{"formula": "PtVSi", "sg": "F4̄3m, #216", "xc": "GGA-PBEsol", "bulk elastic modulus [GPa]": 181}
{"formula": "AlB3N4", "sg": "Imm2", "case": "at 1.5 GPa", "xc": "PBE+D3(BJ)", "remark": "doubtful", "mh* (harmonic average over directions) [m_0]": 1.108}
{"formula": "Pb₃HfZrTiO₉", "sg": "P3m1, #156", "case": "+2% (0001) biaxial strain", "xc": "PET-MAD-S 1.6 (machine-learned potential)", "V/N [Å3/atom]": 14.1}
{"formula": "HfMoN₂", "sg": "P3̄m1, #164", "case": "-2% (112̄0) biaxial strain", "xc": "PET-MAD-S 1.6 (machine-learned potential)", "V/N [Å3/atom]": 10.8}
{"formula": "MnCoPtNi", "sg": "Pmmm, #47", "xc": "LDA", "magnetic moment [μB/atom]": 1.19}
{"formula": "Co2Cu2InGa", "sg": "P-6m2", "xc": "GGA-PBE", "largest on-site spin moment [μ_B]": 1.220}
{"formula": "Na₂AlBC₂", "sg": "P6̄m2, #187", "case": "P = 4 GPa", "xc": "RPBE", "V/N [Å3/atom]": 12.5}
{"formula": "hexagonal close-packed Ru", "case": "+2.25% (101̄0) biaxial strain", "xc": "EAM (force field)", "V/N [Å3/atom]": 14.2, "measured": "unstrained Ru (P63/mmc): volume 13.55 Å³/atom (diffraction)"}
{"formula": "Ca₂CdZnO₄", "sg": "P4/mmm, #123", "xc": "SevenNet-0 (machine-learned potential)", "remark": "without LO-TO splitting", "highest optical phonon frequency at Γ [cm-1]": 419}
{"formula": "In₂AlP₂As", "sg": "P3m1, #156", "xc": "PET-MAD-S 1.6 (machine-learned potential)", "V/N [Å3/atom]": 24.8}
{"formula": "Cu₆AlGa", "sg": "Pmm2, #25", "case": "P = 5 GPa", "xc": "LDA", "density of states N(E) averaged over approximately EF ± 0.2 eV [states/eV per atom]": 0.306}
{"formula": "beta-quartz GeO2", "sg": "P6222", "case": "at 4 GPa", "xc": "PBE0@PBE", "theoretical Eg (direct) [eV]": 6.274, "measured": "GeO2 (rutile, P42/mnm) at ambient pressure: band gap 4.68 eV (10 K, optical absorption)"}
{"formula": "Au", "sg": "Fm3̄m, #225", "case": "P = 2 GPa", "xc": "PW91", "density of states N(E) averaged over approximately EF ± 0.2 eV [states/eV per atom]": 0.290, "average vF [10⁵ m/s]": 13.35}
{"formula": "zinc-blende GaAs", "sg": "F-43m", "xc": "LDA", "V/N [Å3/atom]": 22.0, "measured": "volume 22.59 Å³/atom (diffraction)"}
{"formula": "Cd₅HgS₃Se₃", "sg": "Cm, #8", "case": "+3% (001) biaxial strain", "xc": "HSE06@PBE", "theoretical Eg (direct) [eV]": 1.238}
{"formula": "AlTaO₄", "sg": "Cmc2₁, #36", "case": "P = 10 GPa", "xc": "r²SCAN", "V/N [Å3/atom]": 11.2, "measured": "AlTaO4 (C2/m) at ambient pressure: volume 11.73 Å³/atom (diffraction)"}
{"formula": "InGaTe₂", "sg": "P3m1, #156", "xc": "SCAN", "theoretical Eg (direct) [eV]": 0.313}
{"formula": "InB2AlP4", "sg": "Amm2", "case": "+1% uniaxial strain along [001]", "xc": "GGA-PBEsol", "remark": "without LO-TO splitting", "highest optical phonon frequency at Γ [cm-1]": 655}
{"formula": "PbSe", "case": "freestanding sheet, -1% in-plane uniaxial strain perpendicular to the shortest lattice vector", "xc": "GGA-PBEsol", "E_vac − E_CBM [eV]": 3.34}
{"formula": "Sr₂TiSnO₆", "sg": "P4/mmm, #123", "xc": "GGA-PBEsol", "V/N [Å3/atom]": 12.6}
{"formula": "Pb₂ZrTiO₆", "sg": "P4/mmm, #123", "xc": "GGA-PBEsol", "heat of formation [eV/atom]": -2.43}
{"formula": "Pb3ZrSn2O9", "sg": "P-3m1", "xc": "GGA-PBE", "remark": "without LO-TO splitting", "highest optical phonon frequency at Γ [cm-1]": 787}
{"formula": "Ni₆BSn₂", "sg": "P6̄2m, #189", "xc": "GGA-PBE", "Fermi-level density of states [states/eV per atom]": 0.498}
{"formula": "Ru₂IrNi", "sg": "P3m1, #156", "xc": "PET-OMat-S (machine-learned potential)", "heat of formation [eV/atom]": 0.03}
{"formula": "LaPbAlTiO₆", "sg": "F4̄3m, #216", "case": "+3% uniaxial deformation along [001]", "xc": "GGA-PBEsol", "volumetric mass density [g/cm3]": 7.450, "average nearest-neighbour interatomic distance [Å]": 2.066, "shortest bond length from Ti to its first coordination sphere [Å]": 1.933, "longest center-to-vertex distance in the Ti coordination polyhedron [Å]": 1.995, "average strain perpendicular to the loading direction [%]": -0.838}
{"formula": "CaCdPF", "sg": "P4/nmm, #129", "xc": "optB88-vdW", "bulk elastic modulus [GPa]": 63}
{"formula": "Ga₅P₂As₃", "sg": "R3m, #160", "case": "biaxially strained by -4.5% in the (0001) plane, cell otherwise fixed", "xc": "GGA-PBE", "remark": "doubtful", "CBM effective mass [m_0]": 0.07}
{"formula": "NiCu", "sg": "Pm-3m", "xc": "BLYP", "remark": "doubtful", "density of states N(E) averaged over approximately EF ± 0.2 eV [states/eV per atom]": 1.183, "spin polarisation of the electronic states near the Fermi level [%]": -49.61}
{"formula": "Ga₅AlN₆", "sg": "P31m, #157", "xc": "LDA", "mh* (harmonic average over directions) [m_0]": 0.530}
{"formula": "Y₃AlO₆", "sg": "Cm, #8", "xc": "MACE-MPA-0 (machine-learned potential)", "bulk elastic modulus [GPa]": 76}
{"formula": "SnSi5", "sg": "P3m1", "case": "+2.4% shear strain between [0001] and [11-20]", "xc": "HSE", "theoretical VBM–CBM gap [eV]": 0.48}
{"formula": "ZrGeSi2O8", "sg": "P3", "case": "at 2 GPa", "xc": "r²SCAN", "unit-cell parameter a [Å]": 5.109, "unit-cell edge length c [Å]": 9.279, "volumetric mass density [g/cm3]": 2.755, "average nearest-neighbour interatomic distance [Å]": 1.649, "shortest bond length from Zr to its first coordination sphere [Å]": 1.947, "longest center-to-vertex distance in the Zr coordination polyhedron [Å]": 1.954}